We ran r2SCAN+rVV10 on ordered Hf$_{0.125}$Zr$_{0.875}$C (C2/m, #12) and found that its calculated band gap is 0.00 eV. We ran DFT-LDA on PdNiSi (P31m, #157) and found that its lattice constant a is 6.002 Å and its lattice constant c is 3.459 Å. When a (111)-cut slab of Nb$_3$Sn (thickness of about 7 Å, with substitution of the outermost Sn by Zn) is calculated with DFT (PBEsol), the density of states within about 0.2 eV of the Fermi level is 1.407 states/eV per atom. We ran DFT (PBE) on a neutral vacant Al site (Va$_{\mathrm{Al}}$) (site 1 of 4) in ZnAl$_6$SiN$_8$ (Pm, #6) (32-atom supercell) and found that its net spin moment of the cell is 3 μB and its largest spin moment on one atom is 0.531 μB. We ran DFT (PBE) on a neutral S vacancy (5-fold site) in BaTiS3 (Pm) (30-atom cell) and found that its mean outward shift of the defect site's first shell of neighbours is 0.085 Å and its largest shift of a host atom is 0.373 Å. We ran HSE06@PBE on an ultrathin sheet of CdI2-type SnSe$_2$ (layer count 1) and found that its electron affinity is 5.03 eV. In the lab, SnSe2 (P-3m1) shows an electron affinity of 5.18 eV (n-type). When Zn substituting for Au (Zn$_{\mathrm{Au}}$) (8-fold site) in Ni$_3$Au$_3$Sn$_2$ (R-3m, #166) (dopant: Zn, 8.33%) is calculated with r2SCAN+rVV10+SOC, the density of states within about 0.4 eV of the Fermi level is 0.457 states/eV per atom. We ran DFT (PBE) on the (100) surface of β-Ga2O3 (C2/m) (6.1 Å film) and found that its mean distance to the nearest neighbour is 1.888 Å, its distance between the film's outermost nuclei is 4.156 Å and its shortest distance between two atoms is 1.872 Å. When WTiMo₂Te₈ (P3m1, no. 156) is calculated with rev-vdW-DF2, the lattice constant a is 3.572 Å and the lattice constant c is 27.95 Å. We ran PET-MAD-S 1.6 (machine-learned potential) on a (100) slab of Li$_2$Mg (Cmcm, #63) (4.9-Å-thick slab) and found that its surface energy is 0.53 J/m². When ScSbSe2Te (R3m) is calculated with PBE+D3(BJ), the electron effective mass is 0.54 electron masses. When ordered AlSb$_{0.5}$P$_{0.5}$ (P-4m2, #115) is calculated with r2SCAN meta-GGA (remark: doubtful: it includes the strain energy of another functional's geometry), the energy of mixing from AlP and AlSb in the F-43m structure is 76.63 meV/atom. When a (100) slab of AgLiS (Cmcm, #63) (6.8-Å-thick slab) is calculated with PBE+D3, the electron affinity is 2.82 eV. We ran DFT (PBEsol) on CoRuGeSi (P4mm, #99) and found that its volume is 12.7 Å³ per atom. When CoFe (Cmmm) is calculated with DFT (PBEsol), the formation energy is 0.01 eV per atom. We ran DFT (PBE) on In substituting for Al (In$_{\mathrm{Al}}$) in AlBN$_2$ (P-4m2, #115) (1/8 substitution) (remark: doubtful: it includes the strain energy of another functional's geometry) and found that its substitution energy is 4.85 eV. When trirutile MgSb$_2$O$_6$ is calculated with DFT (PBEsol), the calculated smallest direct gap is 1.272 eV. Experiment gives it an optical gap of 4.3 eV (powder, optical). We ran DFT (PBE) on an ultrathin sheet of ordered GaTe$_{0.5}$Se$_{0.5}$ and found that its lattice constant a is 3.981 Å, its mean distance to the nearest neighbour is 2.536 Å, its height between the outermost atoms is 4.903 Å and its mean distance from Se to its 3 nearest neighbours is 2.547 Å. We ran DFT (PBE) on FePd2Pt (Fmmm) and found that its density of states within about 0.4 eV of the Fermi level is 0.950 states/eV per atom, its spin polarisation near the Fermi level is -25.41 %, its largest spin moment on one atom is 3.161 μB and its energy of mixing from FePd3 and FePt3 in the Pmmm structure is -26.47 meV/atom. We ran MACE-MPA-0 (machine-learned potential) on Zn$_3$InAl$_6$ (P1, #1) and found that its formation energy is 0.08 eV per atom. When Sc8AlGaN10 (R-3m) is calculated with DFT (PBE) (remark: doubtful: the gap is so narrow that the bands may be inverted), the electron effective mass is 0.29 electron masses. We ran DFT (PBE) on a sheet of In2SeS (P-3m1) (1 layer) (remark: doubtful) and found that its electron affinity is 4.73 eV. We ran PBE0@PBE on MoSeS (P-3m1, #164) and found that its calculated widest gap near the Fermi level is 1.734 eV and its calculated gap between filled and empty levels is 1.734 eV. Measurements on MoSeS (P3m1) find an optical gap of 1.78 eV (film, 1 layer, 0 K, photoluminescence of the neutral exciton). We ran DFT-LDA on chalcopyrite NaPN$_2$ and found that its formation energy is -1.11 eV per atom. When the (111) surface of NiSi2 (Fm-3m) (15.6 Å film) is calculated with LDA (VWN), the density of states within about 0.2 eV of the Fermi level is 0.319 states/eV per atom. We ran SevenNet-0 (machine-learned potential) on a neutral vacant O site (Va$_{\mathrm{O}}$) (site 1 of 6) in ordered Hf$_{0.75}$Zr$_{0.25}$O$_2$ (Amm2, #38) (vs. pure elements, 24 atoms/cell) and found that its formation energy is 6.70 eV. When ordered LuTa$_{0.5}$Nb$_{0.5}$O$_4$ (P2, #3) is calculated with DFT (PBEsol), the mean distance from Lu to its 8 nearest neighbours is 2.317 Å. When a (110) slab of zinc-blende Si$_{0.5}$Ge$_{0.5}$ (3.9-Å-thick slab passivated with hydrogen) is calculated with r2SCAN meta-GGA, the ionization energy is 5.14 eV. We ran DFT-LDA on a neutral Ca interstitial in Ca2Ge (Fm-3m) (48-atom cell, Ge-rich) (remark: doubtful: it includes the strain energy of another functional's geometry) and found that its formation energy is 1.10 eV. When a neutral Bi vacancy (site 1 of 3) in BiSbTe2 (P3m1) (36-atom cell) is calculated with PBE+D3, the calculated widest gap near the Fermi level is 0.253 eV and the calculated gap between filled and empty levels is 0.000 eV. When a neutral vacant Au site (Va$_{\mathrm{Au}}$) in Li$_2$AuP (P-3m1, #164) (biaxially strained by +1.2% in the (0001) plane (ordered-cell indices), supercell of 72 atoms, chemical potentials of the pure elements) is calculated with DFT (PBEsol), the formation energy is 0.76 eV. When Hf$_3$MoW$_2$C$_3$N$_3$ (P31m, #157) is calculated with r2SCAN meta-GGA (remark: doubtful: it includes the strain energy of another functional's geometry), the energy of mixing from HfMoCN and HfWCN in the P3m1 structure is -0.887 meV/atom.